{"formula": "K3SbO3Te", "sg": "P6_3mc, No. 186", "xc": "the learned potential PET-MAD, at its own relaxed structure and not DFT's", "equilibrium volume predicted by a machine-learned interatomic potential [A^3/atom]": 31.74, "MLFF-predicted E_form after MLFF relaxation [eV per atom]": -1.365, "energy relative to competing phases from a machine-learning potential at its own optimized geometries [meV/atom]": 215}
{"formula": "PdPtAg2Zn4", "sg": "P4/mmm", "xc": "the learned potential PET-MAD, at its own relaxed structure and not DFT's", "equilibrium volume predicted by a machine-learned interatomic potential [A^3/atom]": 14.69, "MLFF-predicted E_form after MLFF relaxation [eV per atom]": -0.326, "energy relative to competing phases from a machine-learning potential at its own optimized geometries [meV/atom]": 38}
{"formula": "RbNi2Sb2", "sg": "I4/mmm, No. 139", "xc": "the learned potential PET-OMATPES, at its own relaxed structure and not DFT's", "equilibrium volume predicted by a machine-learned interatomic potential [A^3/atom]": 24.15, "MLFF-predicted E_form after MLFF relaxation [eV per atom]": -0.265, "energy relative to competing phases from a machine-learning potential at its own optimized geometries [meV/atom]": 84}
{"formula": "TbAu6In", "sg": "Fm-3m, No. 225", "xc": "the learned potential PET-OMat, at its own relaxed structure and not DFT's", "equilibrium volume predicted by a machine-learned interatomic potential [A^3/atom]": 19.69, "MLFF-predicted E_form after MLFF relaxation [eV per atom]": -0.294, "energy relative to competing phases from a machine-learning potential at its own optimized geometries [meV/atom]": 151}
{"formula": "LiFeCoSi", "sg": "F-43m", "xc": "the learned potential PET-OMATPES, at its own relaxed structure and not DFT's", "equilibrium volume predicted by a machine-learned interatomic potential [A^3/atom]": 11.00, "MLFF-predicted E_form after MLFF relaxation [eV per atom]": -0.248, "energy relative to competing phases from a machine-learning potential at its own optimized geometries [meV/atom]": 108}
{"formula": "Be2CrF7", "sg": "P-1, No. 2", "xc": "the learned potential PET-OMATPES, at its own relaxed structure and not DFT's", "equilibrium volume predicted by a machine-learned interatomic potential [A^3/atom]": 15.40, "MLFF-predicted E_form after MLFF relaxation [eV per atom]": -3.326, "energy relative to competing phases from a machine-learning potential at its own optimized geometries [meV/atom]": 32}
{"formula": "ZnV2O6", "sg": "I4/mmm, No. 139", "expt.": "ZnV2O6 (C2): volume = 11.07 Å³/atom (diffraction)", "xc": "the learned potential PET-OMATPES, at its own relaxed structure and not DFT's", "equilibrium volume predicted by a machine-learned interatomic potential [A^3/atom]": 27.29, "MLFF-predicted E_form after MLFF relaxation [eV per atom]": -2.229, "energy relative to competing phases from a machine-learning potential at its own optimized geometries [meV/atom]": 43}
{"formula": "Li3LaGe2", "sg": "Amm2", "xc": "the learned potential PET-MAD, at its own relaxed structure and not DFT's", "equilibrium volume predicted by a machine-learned interatomic potential [A^3/atom]": 20.77, "MLFF-predicted E_form after MLFF relaxation [eV per atom]": -0.476, "energy relative to competing phases from a machine-learning potential at its own optimized geometries [meV/atom]": 147}
{"formula": "K2Cu15Sn2", "sg": "P-3, No. 147", "xc": "the learned potential PET-MAD, at its own relaxed structure and not DFT's", "equilibrium volume predicted by a machine-learned interatomic potential [A^3/atom]": 18.87, "MLFF-predicted E_form after MLFF relaxation [eV per atom]": 0.066, "energy relative to competing phases from a machine-learning potential at its own optimized geometries [meV/atom]": 148}
{"formula": "UOsIrBe2", "sg": "P4/nmm, No. 129", "xc": "the learned potential PET-OMATPES, at its own relaxed structure and not DFT's", "equilibrium volume predicted by a machine-learned interatomic potential [A^3/atom]": 14.85, "MLFF-predicted E_form after MLFF relaxation [eV per atom]": -0.228, "energy relative to competing phases from a machine-learning potential at its own optimized geometries [meV/atom]": 285}
{"formula": "K2CuPd2O4", "sg": "Cm, No. 8", "xc": "the learned potential PET-MAD, at its own relaxed structure and not DFT's", "equilibrium volume predicted by a machine-learned interatomic potential [A^3/atom]": 13.52, "MLFF-predicted E_form after MLFF relaxation [eV per atom]": -0.929, "energy relative to competing phases from a machine-learning potential at its own optimized geometries [meV/atom]": 75}
{"formula": "CrV3O5F", "sg": "P1, No. 1", "xc": "the learned potential PET-OMATPES, at its own relaxed structure and not DFT's", "equilibrium volume predicted by a machine-learned interatomic potential [A^3/atom]": 10.37, "MLFF-predicted E_form after MLFF relaxation [eV per atom]": -2.576, "energy relative to competing phases from a machine-learning potential at its own optimized geometries [meV/atom]": 24}